Nb5Pt3 in P-4m2
functional: GGA-PBEsol
average volume per atom: 16 Å³/atom

vacancy-ordered double perovskite Rb2SeBr6 in Fm-3m
functional: GGA-PBEsol
average volume per atom: 32 Å³/atom

Cs2NiO6Te in P-3m1, P = 4 GPa
functional: HSE
average volume per atom: 17 Å³/atom

Ag3HfNaTe4 in P-43m, under uniaxial strain of +2.4% in the [001] direction
functional: SevenNet-0 (machine-learned potential)
average volume per atom: 33 Å³/atom

TeBr in P-1
functional: rev-vdW-DF2
remark: doubtful: it relaxed to a cell whose proportions differ from the given one's by over 8%
average volume per atom: 33 Å³/atom

Co3Ti in R-3m
functional: SevenNet-l3i5 (machine-learned potential)
average volume per atom: 12 Å³/atom
measured: Co3Ti (Pm-3m): volume 11.38 Å³/atom (diffraction)

Y3Ni2Au3 in P-62m
functional: MACE-MPA-0 (machine-learned potential)
average volume per atom: 20 Å³/atom

samarium nickel oxide (SmNiO3) in Pm-3m, initialized in Pm-3m symmetry
functional: GGA-PBEsol
average volume per atom: 10 Å³/atom
measured: SmNiO3 (Pnma): volume 10.96 Å³/atom (diffraction)

HgIn4Sb4Se in R3m, under uniaxial strain of -0.8% in the [11-20] direction
functional: SOGGA
average volume per atom: 33 Å³/atom

Sn5STe4 in R3m, +2% biaxial strain in the (11-20) plane
functional: SevenNet-l3i5 (machine-learned potential)
average volume per atom: 32 Å³/atom

Zr5VC6 in C2/m
functional: LAK
average volume per atom: 13 Å³/atom

AgGd2Zn in P4/mmm, (001) in-plane biaxial strain of +2%
functional: SevenNet-0 (machine-learned potential)
average volume per atom: 25 Å³/atom

aluminium diboride (AlB2) in P6/mmm, under uniaxial strain of +2% in the [1-100] direction
functional: r²SCAN
average volume per atom: 9 Å³/atom

Pd2In3 in P-3m1, -1% biaxial strain in the (10-10) plane
functional: r²SCAN
average volume per atom: 20 Å³/atom

Al3Co3MoNb in Pmm2
functional: r²SCAN
average volume per atom: 14 Å³/atom

InMgTiCl6 in P312
functional: GGA-PBEsol
average volume per atom: 26 Å³/atom

monoclinic Cu2S3Si, P = 10 GPa
functional: HSE
average volume per atom: 16 Å³/atom

CdRh7 in Fm-3m
functional: GFN1-xTB (tight binding)
average volume per atom: 14 Å³/atom

Hg2MgTe4Zn in P-4m2
functional: GGA-PBEsol
average volume per atom: 32 Å³/atom

AlAs3Ga4N2 in R3m, under uniaxial strain of +2% in the [1-100] direction
functional: GGA-PBEsol
average volume per atom: 18 Å³/atom

BaO6PbTi2 in Amm2
functional: GGA-PBEsol
average volume per atom: 13 Å³/atom

stannite copper cadmium tin sulphide in I-42m, under uniaxial strain of +0.5% in the [100] direction
functional: HSE
average volume per atom: 22 Å³/atom

delta-TaN in Fm-3m
functional: SevenNet-0 (machine-learned potential)
average volume per atom: 11 Å³/atom
measured: TaN (P6/mmm): volume 11.31 Å³/atom (diffraction)

CaSe4Sr in P4/nbm
functional: r²SCAN
average volume per atom: 26 Å³/atom